Calculated properties

BiLi9Sb2 [#71] was studied in PBEsol, where its incompressibility equals 33 GPa. Within MACE-MPA-0 (machine-learned potential), TiMoN2 [P-3m1] is found to have an incompressibility of 360 GPa. AlAs6BGa2In2 [#8] was studied in PET-MAD-S 1.6 (machine-learned potential), where its incompressibility equals 67 GPa. Within PET-OMAD-S (machine-learned potential), InN2Sc [#156] is found to have an incompressibility of 139 GPa. Within PBEsol+D3(BJ), zinc-blende GaN is found to have an incompressibility of 207 GPa. In the lab, GaN (wurtzite, P63mc) shows a bulk modulus of 187 GPa (high-pressure X-ray diffraction). Al2Ce2GeSi [#44] was studied in PET-OMat-S (machine-learned potential), where its incompressibility equals 75 GPa. Within GFN1-xTB (tight binding), ZrGeSi4N8 [Pm] is found to have an incompressibility of 126 GPa. BiNb6Sb [#200] was studied in PBEsol, where its incompressibility equals 180 GPa. Pt2AgCu3 [Amm2] was studied in EAM (force field), where its incompressibility equals 158 GPa. Within MACE-MPA-0 (machine-learned potential), Ge5N16Si7 [#1] is found to have an incompressibility of 189 GPa. Within PBEsol, Si2Sr [#164] is found to have an incompressibility of 59 GPa. As measured, Si2Sr (Si2Sr type, P4332) has a bulk modulus of 50.3 GPa. Within PET-MAD-S 1.6 (machine-learned potential), HfTi2W8Zr [#156] is found to have an incompressibility of 195 GPa. Within PBE, NbRu2Ta [#123] is found to have an incompressibility of 235 GPa. Within PBE, KLa2RbTe4 [#12] is found to have an incompressibility of 24 GPa. Within MACE-MPA-0 (machine-learned potential), C5GeSi3Sn [#20] is found to have an incompressibility of 179 GPa. Al4MoTi [#12] was studied in PBEsol, where its incompressibility equals 133 GPa. Within PBE, β-N4Sn3 is found to have an incompressibility of 104 GPa. When N4Sn3 (Fd-3m) is measured, the bulk modulus is 158 GPa (powder, high-pressure X-ray diffraction in argon). rock-salt BrNa was studied in r²SCAN, where its incompressibility equals 23 GPa. Measurements on it find a bulk modulus of 19.9 GPa (rocksalt, 293 K). Cd4HgSSe4 [R3m] was studied in Stillinger-Weber (force field), where its incompressibility equals 55 GPa. Bi2SSb2Se5 [#12] was studied in PET-MAD-S 1.6+D3(BJ) (machine-learned potential), where its incompressibility equals 38 GPa. Within PBEsol, CdO4Zn3 [#8] is found to have an incompressibility of 130 GPa. Within PBEsol, O8PbSn3 [#65] is found to have an incompressibility of 174 GPa. Within MACE-MPA-0 (machine-learned potential), GeSiSn2 [#12] is found to have an incompressibility of 54 GPa. Within LDA, Al2As3Ga [#71] is found to have an incompressibility of 89 GPa. Within PET-OMat-S (machine-learned potential), Ir2Co3 [Immm] is found to have an incompressibility of 200 GPa. Ba [#229] was studied in PET-OMat-S (machine-learned potential), where its incompressibility equals 8 GPa. In the lab, it shows a bulk modulus of 10.3 GPa (300 K). In2SSe [#160] was studied in MACE-MPA-0+D3(BJ) (machine-learned potential), where its incompressibility equals 27 GPa. Within PBEsol, Ba2Na3P3Sr [#38] is found to have an incompressibility of 38 GPa. Within MACE-MPA-0 (machine-learned potential), HfSnS4 [Imma] is found to have an incompressibility of 42 GPa. Within PET-OMat-S (machine-learned potential), In4PSb3 [Pmm2] is found to have an incompressibility of 40 GPa. Within MACE-MPA-0+D3(BJ) (machine-learned potential), AlGaLa2O6 [#148] (remark: doubtful: the cell is unstable against strain in DFT) is found to have an incompressibility of 188 GPa. Within MEAM (force field), bcc Co is found to have an incompressibility of 197 GPa. Measurements on Co (P63/mmc) find a bulk modulus of 190.2 GPa.